Simulation summary

CoIn8 in P-62m (-0.75% biaxial strain in the (0001) plane) was studied in r2SCAN, where its volume equals 23.3 Å³/atom.
orthorhombic zinc germanium diphosphide in Fdd2 was studied in PBEsol, where its volume equals 19.8 Å³/atom. When ZnGeP2 (I-42d) is measured, the volume is 20.05 Å³/atom (diffraction).
Within PBEsol, monoclinic FeIr4 in C2/m (-1% biaxial strain in the (001) plane) is found to have a volume of 13.3 Å³/atom.
Within SevenNet-l3i5 (machine-learned potential), orthorhombic LiLa2O3H in Immm is found to have a volume of 12.5 Å³/atom.